At the LAK level, NbW<sub>5</sub>Ga<sub>2</sub> (P-4m2) (remark: doubtful: it includes the strain energy of another functional's geometry) shows an energy of formation of -0.01 eV per atom.
At the DFT (PBEsol) level, Mo<sub>2</sub>V<sub>3</sub>Co (R-3m) shows a density of states within about 0.4 eV of the Fermi level of 1.300 states/eV per atom, a shear modulus (Hill average) of 77.88 GPa, a Young's modulus (Hill average) of 211.0 GPa, an elastic constant C11 of 346.7 GPa, an elastic constant C12 of 175.8 GPa and an elastic constant C13 of 182.1 GPa.
At the DFT (LDA) level, YScCu (P4/nmm) (remark: doubtful: it includes the strain energy of another functional's geometry) shows an energy of formation of -0.15 eV per atom.
According to DFT (PBEsol), the (111) surface of Fe<sub>3</sub>As (Pm-3m) (8.3 Å thick film) has a net moment of 1.70 μB per atom.
According to r²SCAN+rVV10, Ga substituting for Fe in Na2FeSe2 (Ibam) (1 in 6) (remark: not the ground state) has a net spin moment of the cell of 19 μB and a largest spin moment on one atom of 3.369 μB.
According to PET-OMAD-S (machine-learned potential), Ca substituting for Cd in wurtzite CdS (P63mc) (1 in 18) has a substitution energy of -2.43 eV.
According to PET-OMat-S (machine-learned potential), a neutral Ti-on-Cr antisite in Ti2CrRh (P4/mmm) (32-atom cell, from the pure elements) has a defect formation energy of 0.25 eV.
According to M06-HF, MgCd4SeTe4 (Cm) has a calculated widest gap near the Fermi level of 6.767 eV and a calculated gap between filled and empty levels of 6.767 eV.
According to DFT (r2SCAN), neutral interstitial yttrium (Y<sub>i</sub>) in Y<sub>2</sub>PdAg (P4/mmm) (calculated in a cell of 32 atoms) has a density of states within about 0.4 eV of the Fermi level of 0.658 states/eV per atom.
According to HISS, Pb substituting for Li (site 1 of 2) in Li2ZnSnS4 (Pc) (1 in 8) has a calculated widest gap near the Fermi level of 1.719 eV, a calculated gap between filled and empty levels of 0.951 eV, a net spin moment of the cell of 1 μB and a largest spin moment on one atom of 0.189 μB. In the lab, undoped Li2ZnSnS4 (Pc) shows a band gap of 2.87 eV (powder, diffuse reflectance).
At the HSE06+D3(BJ) level, an arsenic-on-selenium substitution (As<sub>Se</sub>) in Hf<sub>2</sub>TiS<sub>4</sub>Se<sub>2</sub> (P-3m1) (substitution level 1/8) shows a calculated gap between filled and empty levels of 0.000 eV.
According to hybrid DFT (HSE06), the (100) surface of CrAsTe (Pca2<sub>1</sub>) (6.3 Å thick film) has a calculated band gap of 0.80 eV.
According to DFT (PBEsol), Co<sub>3</sub>NiAg<sub>2</sub>Al<sub>6</sub> (I4mm) has a volume of 12.9 Å³ per atom.
According to DFT (r2SCAN), a neutral vacant silver site (Va<sub>Ag</sub>) (site 1 of 7) in Ag<sub>14</sub>GaSn (Amm2) (calculated in a cell of 32 atoms) has a density of states within about 0.4 eV of the Fermi level of 0.289 states/eV per atom.
At the DFT (r2SCAN) level, Sn substituting for Sb (next to 6 Zr) in HfZrBiSb (P-3m1) (1 in 8) shows a substitution energy of 0.57 eV.
According to DFT (r2SCAN), a neutral Bi-on-Te antisite (site 4 of 5) in La4BiTe7 (P-4m2) (24-atom cell, from the pure elements) has a defect formation energy of 2.06 eV.